Computed values

Calculations on Mg2AsBr (R-3m) (-0.5% biaxial strain in the (10-10) plane) with PBE yield a lattice constant c of 19.63 Å, a density of 3.636 g/cm³, a mean distance to the nearest neighbour of 2.750 Å, a shortest distance from As to its first shell of neighbours of 2.644 Å, a longest distance from As to its first shell of neighbours of 2.648 Å and a strain normal to the (10-10) plane of 0.537 %.
With PBE+D3(BJ), we obtain for InAlAsSb (P3m1) (+1% uniaxial strain along [11-20]) a theoretical band gap of 0.00 eV.
Calculations on AuSbZr2O6 (P4/mmm) with PBE yield a volume of 13.9 Å³ per atom.
Calculations on SnSi3C2Ge2 (Pm) with PET-MAD-S 1.6 (machine-learned potential) (remark: without LO-TO splitting) yield a top optical phonon of 814 cm⁻¹.
Calculations on CsW2O6 (Fd-3m) with PBEsol yield a lattice constant a of 10.35 Å, a density of 7.154 g/cm³ and a mean distance to the nearest neighbour of 2.079 Å. Experiment gives it a = 10.321 Å (single crystal, 250 K, synchrotron single-crystal X-ray diffraction).
Calculations on Sc2TaNbN4 (P3m1) (+1.2% biaxial strain in the (11-20) plane) with PET-OMat-S (machine-learned potential) yield a volume of 11.2 Å³ per atom.
With PBE, we obtain for AgInTe2 (silver indium ditelluride) (R3m) (+1.6% biaxial strain in the (11-20) plane, other dimensions held) a mean distance to the nearest neighbour of 2.830 Å, a shortest distance from In to its first shell of neighbours of 2.785 Å and a longest distance from In to its first shell of neighbours of 2.995 Å.
Calculations on HgZnS2 (P6_3mc) (at 4.5 GPa) with GLLB-SC yield a mean electron mass of 0.13 electron masses.
With PBE, we obtain for BiMnO3 (bismuth manganese trioxide) (R3m) (-1% biaxial strain in the (11-20) plane) a net moment of 0.80 μB per atom. Experiment gives unstrained BiMnO3 (monoclinic distorted perovskite, C2/c) a saturation moment per atom of 0.72 μB (ceramic, 5 K, magnetometry).
With GW (G0W0@PBE), we obtain for WMoTe4 (P-6m2) a theoretical smallest direct gap of 1.252 eV.
Calculations on Y2InGaO6 (R3) with rSCAN yield a mean electron mass of 0.37 electron masses.
With r2SCAN, we obtain for FeNbSe4 (P-6m2) a net moment of 0.32 μB per atom.
With PBEsol, we obtain for B1 lead(II) selenide a longitudinal speed of sound in a polycrystal of 3.359 km/s, a transverse speed of sound in a polycrystal of 1.906 km/s and an elastic Debye temperature of 207.1 K. When it is measured, the longitudinal speed of sound is 3220 m/s (NaCl type), the transverse speed of sound is 1750 m/s, or 1.75 km/s (300 K, ultrasonic pulse-echo) and the Debye temperature is 138 K (200 K, calorimetric).
With r2SCAN, we obtain for Hg2InAs (P6_3/mmc) (at 2 GPa) (remark: doubtful) a density of states within about 0.2 eV of the Fermi level of 0.208 states/eV per atom.
Calculations on Pb2BiPS6 (C2/m) with r²SCAN+rVV10 (remark: doubtful) yield a density of states within about 0.2 eV of the Fermi level of 0.163 states/eV per atom.
Calculations on NaCl-type cerium monocarbide with PBE+D3 yield a density of states within about 0.2 eV of the Fermi level of 0.820 states/eV per atom and a mean Fermi velocity of 2.835 10⁵ m/s.
With PET-OMat-S (machine-learned potential), we obtain for CdMgHg2STe3 (Amm2) a shear modulus (Hill average) of 13.49 GPa, a Young's modulus (Hill average) of 36.01 GPa, a highest zone-centre vibration of the computed cell of 320.4 cm⁻¹, an energy relative to the Pm order of -1.443 meV/atom, a Poisson's ratio (Hill average) of 0.335 and a longitudinal speed of sound in a polycrystal of 3.026 km/s.
With HSE06+D3(BJ), we obtain for SiSn (F-43m) a theoretical band gap of 1.12 eV.
With PET-MAD-S 1.6 (machine-learned potential), we obtain for a nanosheet of InSe (indium(II) selenide) (+1% biaxial strain in its plane) a lowest optical phonon at the zone centre (negative if imaginary) of 33.32 cm⁻¹.
Calculations on a nanosheet of InSbSe3 with RPBE yield a work function of 5.27 eV.
Calculations on PbGe7 (P3m1) with PET-OMat-S (machine-learned potential) yield an elastic constant C44 of 24.59 GPa.
Calculations on ZrTaSi2 (Pmm2) with PBE yield a lattice constant a of 3.740 Å, a lattice constant b of 3.809 Å, a lattice constant c of 4.761 Å, a density of 8.039 g/cm³ and a mean distance to the nearest neighbour of 2.670 Å.
With PBEsol, we obtain for B4 magnesia (+1.5% biaxial strain in the (11-20) plane) a lowest optical phonon at the zone centre (negative if imaginary) of 181.2 cm⁻¹.
Calculations on GeBi2STe3 (R3m) with LDA yield a lowest optical phonon at the zone centre (negative if imaginary) of 38.30 cm⁻¹.